Computed values

Crystal & Symmetry & System & Method & Remark & Result & lab value \\
\hline
TaNb$_4$C$_5$ & R$\bar{3}$m, #166 & under 6 GPa & r²SCAN & - & length of lattice vector a 3.147 Å; lattice parameter c 38.57 Å; density 9.226 g/cm3; mean NN distance 2.221 Å; average nearest-neighbor distance at the 6-coordinate C site 2.226 Å & - \\
Cd$_2$Pb$_2$Sb$_3$P & C2, #5 & - & GGA-PBEsol & - & electronic density of states near the Fermi level (within about 0.2 eV) 0.109 states/eV per atom & - \\
Lu3NbO7 & Cmcm & on the lattice of La3NbO7 & r²SCAN & - & theoretical energy gap 3.08 eV & unstrained Lu3NbO7 (alloy, Fm-3m): band gap 3.8 eV (absorption edge in optical transmission) \\
beta-USi$_2$ & - & - & PET-OMat-S (machine-learned potential) & - & atomic volume 17.9 A^3/atom & volume 20.08 Å³/atom (diffraction) \\
Y$_2$TaNbPb$_2$ & P$\bar{4}$m2, #115 & - & PBEsol+DMFT & - & maximum PM-phase persistent d-shell moment 0.119 μ_B; max. instantaneous d moment 1.733 μ_B; quasiparticle mass renormalisation 1.024 & - \\
Hf$_3$PtS$_6$Se$_2$ & P3m1, #156 & - & rev-vdW-DF2 & - & E$_{form}$ -1.34 eV/atom & - \\
Fe$_2$CoGe & F$\bar{4}$3m, #216 & -1% (110) biaxial strain & MS-B86bl & - & net magnetization 1.26 μB per atom & unstrained Fe2CoGe (F-43m): saturation moment per atom 1.25 μB (polycrystal, 5 K, SQUID magnetometry at 5 T) \\
FeCo$_2$Cd & P4/mmm, #123 & - & r²SCAN & - & E$_{form}$ 0.23 eV/atom & - \\
V$_2$CrCu & P4/mmm, #123 & - & MS-B86bl & - & theoretical energy gap 0.00 eV & - \\
CH4N2Te & P21212 & at 0.5 GPa & HSE06+D3 & - & theoretical energy gap 2.93 eV & - \\
PdCuSn & P4/nmm & - & PBEsol+SOC & - & theoretical energy gap 0.00 eV & - \\
TiS$_2$ & C2/m, #12 & - & HSE & - & density 2.841 g/cm3; mean NN distance 2.303 Å; length of lattice vector a 14.64 Å; lattice parameter b 4.746 Å; lattice parameter c 7.860 Å; conventional unit cell angle β 106.5 deg & TiS2 (P-3m1): density 3.22 g/cm³ (approximate) \\
Ag2CuAsS4 & Ama2 & - & MACE-MPA-0 (machine-learned potential) & - & atomic volume 21.5 A^3/atom & - \\
Fe$_5$Co$_2$Ni$_5$ & C2/m, #12 & - & r2SCAN+rVV10 & - & electronic density of states near the Fermi level (within about 0.4 eV) 0.648 states/eV per atom; DOS spin polarization near E$_F$ -59.35 %; maximum site-projected spin moment 3.044 μ_B & - \\
Pt10AlGaAs2 & I4/mmm & - & HSE & - & E$_{form}$ -0.63 eV/atom & - \\
AgLaO2 & R-3m & - & SevenNet-0 (machine-learned potential) & - & compression modulus 86 GPa & - \\
Mg$_2$RuFeO$_6$ & R3, #146 & 54% unlike-species pairs, R3 ordering & HSE & doubtful & net magnetization 0.50 μB per atom & - \\
CdHg$_3$Zn$_4$Se$_8$ & P3m1, #156 & - & GGA-PBEsol & - & elastic stiffness constant C$_{44}$ 17.07 GPa; Poisson's ratio (Voigt–Reuss–Hill average) 0.347; aggregate compressional wave velocity V$_P$ 3.531 km/s; transverse wave speed c$_T$ in a polycrystalline solid 1.710 km/s; Debye temperature from elastic constants 194.6 K & - \\
AlB$_3$P$_3$As & Cm, #8 & - & r²SCAN & - & hole effective mass m$_h$* harmonically averaged over directions 0.338 mₑ & - \\
Ti$_5$MoRu$_4$ & P4/mmm, #123 & - & HSE & without LO-TO splitting & ω$_{max}$(Γ) 395 cm^-1 & - \\
KMg$_4$As$_3$ & R$\bar{3}$m, #166 & - & HSEsol & - & theoretical energy gap 1.47 eV & - \\
Ti$_2$HfMoC$_4$ & C2/m, #12 & -0.75% (001) biaxial strain & r²SCAN & - & largest Mo–ligand distance in the first coordination shell 2.196 Å; strain along the (001) plane normal 0.387 % & - \\
Pd$_5$Ni & P$\bar{6}$2m, #189 & - & GGA-PBEsol & without LO-TO splitting & ω$_{max}$(Γ) 231 cm^-1 & - \\
AlIn$_3$Se$_4$ & Cm, #8 & 0% unlike-species pairs, P1 ordering & r²SCAN & doubtful: it includes the strain energy of another functional's geometry & energy difference ΔE with respect to the Cm ordered configuration 7.495 meV/atom & - \\